{"compound": "SnZrSTeSe2", "system": "freestanding sheet", "method": "SevenNet-l3i5 (machine-learned potential)", "E_mix (reference: ZrSnSSe3 and ZrSnSTe3 sheets of the same type) [meV/atom]": -18.15}
{"compound": "tetragonal ZnCuS2", "space_group": "P-4m2", "method": "DFT-LDA", "DOS near E_F (about ±0.4 eV) [states/eV per atom]": 0.548}
{"compound": "CuAu-I-type Ga2AsSb", "system": "Be-for-Ga substitution (Be_Ga), sublattice concentration 1/16", "method": "PET-OMat-S (machine-learned potential)", "ΔE_sub [eV]": 0.42}
{"compound": "HfZr3O8", "space_group": "I-42m", "system": "neutral Zr interstitial, 24-atom cell", "method": "GGA-PBEsol", "maximum displacement of a host atom from its unrelaxed position [angstrom]": 0.225}
{"compound": "rhombohedral Ti2NiFeO6", "space_group": "R3", "method": "CHGNet 0.3.0 (machine-learned potential)", "Hill shear modulus [GPa]": 44.31, "Hill-averaged Young's modulus [GPa]": 119.8, "single-crystal elastic constant C11 [GPa]": 227.7, "single-crystal elastic constant C12 [GPa]": 129.8, "single-crystal elastic constant C13 [GPa]": 92.50, "single-crystal elastic constant C33 [GPa]": 161.2}
{"compound": "trigonal AlGaP2", "space_group": "P3m1", "system": "neutral vacancy on the Al sublattice (V_Al) (site 3 of 3), 36-atom cell, chemical potentials of the pure elements", "method": "GGA-PBE", "remark": "doubtful: it includes the strain energy of another functional's geometry", "E_form [eV]": 4.75}
{"compound": "TiSi", "space_group": "Cmmm", "system": "(010) surface, 6.3 Å film", "method": "DFT-LDA", "E_vac − E_F [eV]": 3.83}
{"compound": "orthorhombic CuCoSi2(010) surface", "space_group": "Pmn21", "system": "5.2-Å-thick slab", "method": "DFT-LDA", "E_vac − E_F [eV]": 4.89}
{"compound": "RhCo", "space_group": "R-3m", "system": "(10-11) surface, 6.7 Å film", "method": "GGA-PBE", "E_vac − E_F [eV]": 4.50}
{"compound": "trigonal AlMo4CP2", "space_group": "P-3m1", "system": "neutral vacancy on the Mo sublattice (V_Mo) (next to 3 P), 32-atom cell, chemical potentials of the pure elements", "method": "GGA-PBE", "E_form [eV]": 1.24}
{"compound": "CdCoCl4", "space_group": "C2/m", "system": "sheet, 1 layer", "method": "rev-vdW-DF2", "avg. NN distance r_NN [angstrom]": 2.479, "vertical height h between the lowest and highest atoms [angstrom]": 2.842, "length of lattice vector a [angstrom]": 3.653, "b-axis length [angstrom]": 6.460}
{"compound": "tetragonal NiPtK4H4(110) surface", "space_group": "P4/mmm", "system": "11.4-Å-thick slab", "method": "GGA-PBE", "VBM depth below vacuum [eV]": 2.26}
{"compound": "cubic NaAsF6 (sodium hexafluoroarsenate)", "space_group": "Fm-3m", "system": "(001) facet, 12.1-Å-thick slab", "method": "DFT-LDA", "EA [eV]": 5.07}
{"compound": "graphite (C)", "space_group": "P63/mmc", "experiment": "volume 8.82 Å³/atom (diffraction)", "method": "DFT-LDA", "volume [Å3/atom]": 8.7}
{"compound": "cubic Sr4SiIBr3", "space_group": "P-43m", "system": "neutral vacancy on the Sr sublattice (V_Sr), 36-atom cell, chemical potentials of the pure elements", "method": "MACE-MPA-0+D3(BJ) (machine-learned potential)", "E_form [eV]": 0.87}
{"compound": "Si3C5", "space_group": "P-43m", "method": "optB88-vdW", "calculated VBM–CBM gap [eV]": 1.58}
{"compound": "Al3Ga2InTe6", "system": "neutral vacancy on the Ga sublattice (V_Ga) in a sheet, 36-atom simulation cell", "method": "GGA-PBE", "calculated largest spacing between adjacent energy levels near the Fermi level [eV]": 1.685, "calculated HOMO-LUMO gap [eV]": 0.056}
{"compound": "cubic Ga3Ti", "space_group": "Pm-3m", "system": "neutral Ti antisite on the Ga site (Ti_Ga), Ga-rich case, periodic cell with 32 atoms", "method": "rVV10", "remark": "doubtful: it includes the strain energy of another functional's geometry", "E_form [eV]": -0.03}
{"compound": "PtPdSi2", "space_group": "Pmn21", "method": "PET-OMat-S (machine-learned potential)", "frequency of the lowest Γ-point optical mode (negative values denote imaginary frequencies) [1/cm]": 45.05}
{"compound": "Hg2TeSe", "space_group": "P-4m2", "method": "GGA-PBEsol", "bulk modulus B [GPa]": 46}
{"compound": "orthorhombic palladium disulfide", "space_group": "Pbca", "experiment": "band gap 0.7 eV", "method": "DFT-LDA", "calculated VBM–CBM gap [eV]": 0.00}
{"compound": "Ag2Cu3Se4", "space_group": "P-43m", "system": "neutral Cu-on-Ag antisite (site 2 of 2), 36-atom cell, from the pure elements", "method": "PET-OMat-S (machine-learned potential)", "E_form [eV]": -0.48}
{"compound": "TiWSi4", "space_group": "F222", "method": "GGA-PBE", "length of lattice vector a [angstrom]": 4.686, "b-axis length [angstrom]": 8.301, "c lattice constant [angstrom]": 8.568, "mass density [g/cm³]": 6.857, "avg. NN distance r_NN [angstrom]": 2.516, "separation of the closest pair of atoms [angstrom]": 2.491}
{"compound": "HfTiGe2Te8", "space_group": "Cm", "system": "sheet, 1 layer", "method": "rVV10", "cleavage energy E_cl [J m⁻²]": 0.46}